| Crystal | Space group | Case | expt. | Theory | Remark | Result |
|---|---|---|---|---|---|---|
| monoclinic Cu$_{3}$In$_{2}$FeS$_{6}$ | C2, no. 5 | - | - | mBEEF | not the ground state | magnetic moment 0.41 μB/atom |
| monoclinic In$_{5}$GaAs$_{2}$Sb$_{4}$ | C2, no. 5 | - | - | r²SCAN+D3(BJ)-ATM+SOC | - | formation energy -0.25 eV/atom |
| zinc-blende MgO | - | - | MgO (Fm-3m): volume = 9.31 Å³/atom (296 K, diffraction) | r2SCAN meta-GGA | - | volume 11.8 Å³/atom |
| cubic Y$_{2}$PtAg | Fm-3m, no. 225 | - | - | r2SCAN meta-GGA | without LO-TO splitting | highest zone-center phonon 171 cm-1 |
| LaLu3O6 | Pmn21 | +2% biaxial strain in the (100) plane | - | r²SCANh | - | calculated smallest direct gap 3.798 eV |
| Be4Te3Se | Amm2 | - | - | PET-MAD-S 1.6 (machine-learned potential) | - | formation energy -0.50 eV/atom |
| trigonal Ge$_{3}$Si | P-3m1, no. 164 | - | - | r2SCAN meta-GGA | without LO-TO splitting | highest zone-center phonon 474 cm-1 |
| tetragonal CaLa$_{2}$InS | P4/mmm, no. 123 | - | - | HSE06 hybrid DFT | - | formation energy -1.06 eV/atom |
| tetragonal YZr$_{2}$Rh$_{3}$ | P4/mmm, no. 123 | - | - | r2SCAN meta-GGA | - | lowest optical phonon at the zone centre (negative if imaginary) 57.39 cm⁻¹ |
| triclinic LiAgPbSnS$_{2}$Se$_{2}$ | P1, no. 1 | - | - | TPSS | - | hole mass (harmonic mean over directions) 0.704 m_e; energy of mixing from Li2PbSnS2Se2 and Ag2PbSnS2Se2 in the C2 structure 9.913 meV/atom |
| trigonal GeBiTe$_{3}$ | P-31m, no. 162 | - | - | MACE-MPA-0+D3(BJ) (machine-learned potential) | - | shear modulus (Hill average) 15.29 GPa; Young's modulus (Hill average) 39.65 GPa; elastic constant C11 60.79 GPa; elastic constant C12 18.99 GPa; elastic constant C13 22.83 GPa; elastic constant C33 43.94 GPa |
| Sr9PN5 | Cm | - | - | GGA-PBEsol | - | volume 22.7 Å³/atom |
| BaZnAsH | P3m1 | on the lattice of BaZnPH | - | DSH | - | calculated band gap 2.13 eV |
| hexagonal Ti$_{3}$Ni$_{2}$Zn$_{3}$ | P-62m, no. 189 | - | - | GGA-PBEsol | - | formation energy -0.32 eV/atom |
| Rb2YScS4 | P-3m1 | - | - | GGA-PBEsol | - | volume 24.9 Å³/atom |
| tetragonal Sr$_{3}$CaBr$_{8}$ | I4/mmm, no. 139 | uniaxial strain ε = +1.5% along [001] | - | r2SCAN meta-GGA | - | volume 33.3 Å³/atom |
| orthorhombic KNbO$_{3}$ | - | - | - | GGA-PBEsol | doubtful | mean distance to the nearest neighbour 2.075 Å |
| orthorhombic KLi$_{2}$Bi | Pmmn, no. 59 | - | - | TASK | - | hole mass (harmonic mean over directions) 0.390 m_e |
| rhombohedral Au$_{3}$VS$_{3}$Se | R3m, no. 160 | - | - | GGA-PBEsol | - | bulk modulus 42 GPa |
| tetragonal Y$_{2}$ZnSb$_{4}$ | P-4m2, no. 115 | - | - | WC | - | formation energy -0.72 eV/atom |
| monoclinic ZnGaAlS$_{2}$O$_{2}$ | C2, no. 5 | - | - | HISS | - | volume 16.3 Å³/atom |
| trigonal SnIn$_{4}$S$_{7}$ | P-3m1, no. 164 | - | - | rVV10 | - | shear modulus (Hill average) 18.12 GPa; Young's modulus (Hill average) 47.65 GPa; elastic constant C11 93.56 GPa; elastic constant C12 45.96 GPa; elastic constant C13 23.61 GPa; elastic constant C33 46.76 GPa |
| trigonal Zr$_{6}$N$_{2}$O | P-31m, no. 162 | - | - | GGA-PBEsol | - | elastic constant C33 312.2 GPa; elastic constant C44 45.32 GPa; Poisson's ratio (Hill average) 0.316; longitudinal speed of sound in a polycrystal 6.101 km/s; transverse speed of sound in a polycrystal 3.163 km/s; elastic Debye temperature 419.3 K |
| tetragonal Ta$_{2}$Te | P4/nmm, no. 129 | - | - | HSE06+D3(BJ) | - | formation energy -0.31 eV/atom |
| monoclinic MgCd$_{2}$ZnTe$_{4}$ | Cm, no. 8 | - | - | PBEsol+D3 | - | hole mass (harmonic mean over directions) 0.268 m_e; energy of mixing from Cd3ZnTe4 and Mg3ZnTe4 in the Cm structure 1.647 meV/atom |
| hexagonal RbBeP | P6$_{3}$/mmc, no. 194 | - | - | PET-OMAD-S (machine-learned potential) | - | lowest optical phonon at the zone centre (negative if imaginary) 60.52 cm⁻¹; mean lattice thermal conductivity at 300 K 11.74 W/(m K); lattice thermal conductivity across the c axis at 300 K 15.64 W/(m K); lattice thermal conductivity along the c axis at 300 K 3.949 W/(m K); mean lattice thermal conductivity at 300 K with a single isotope of each element 11.78 W/(m K) |
| monoclinic MgCdZn$_{2}$Te$_{3}$S | Cm, no. 8 | - | - | r2SCAN meta-GGA | - | mean distance from S to its 4 nearest neighbours 2.458 Å; mean distance from Te to its 4 nearest neighbours 2.731 Å |
| tetragonal SnGeTe | P4/nmm, no. 129 | - | - | GGA-PBEsol | - | density of states within about 0.2 eV of the Fermi level 0.408 states/eV per atom |
| cubic MoCo$_{3}$ | Pm-3m, no. 221 | - | - | r²SCAN+rVV10 | - | magnetic moment 0.29 μB/atom |
| triclinic Na$_{2}$HPS$_{4}$ | P1, no. 1 | - | - | PET-MAD-S 1.6 (machine-learned potential) | - | shear modulus (Hill average) 6.77 GPa; Young's modulus (Hill average) 17.60 GPa; Poisson's ratio (Hill average) 0.300; longitudinal speed of sound in a polycrystal 3.567 km/s; transverse speed of sound in a polycrystal 1.908 km/s; elastic Debye temperature 223.0 K |
| orthorhombic PdPt$_{5}$Ag$_{2}$ | Immm, no. 71 | - | - | GGA-PBEsol | - | volume 15.2 Å³/atom |
| Mn2As | P4/nmm | +1% uniaxial strain along [100] | - | r2SCAN meta-GGA | without LO-TO splitting | highest zone-center phonon 265 cm-1 |